Calculated properties

Li2CO3 (Cm, no. 8) by r2SCAN+rVV10 => volume 9.5 Å3/atom [lab value: Li2CO3 (C2/c): volume 9.74 Å³/atom (diffraction)]
NiSrSi2O6 (C2/c, no. 15) by r2SCAN+U => volume 11.5 Å3/atom
ZnNi2LaSi (I4mm, no. 107) by r2SCAN => volume 16.9 Å3/atom
Ba3GaS4Cl (I4/mcm) by r2SCAN => volume 27.2 Å3/atom [lab value: Ba3GaS4Cl (Pnma): volume 27.44 Å³/atom (153 K, diffraction)]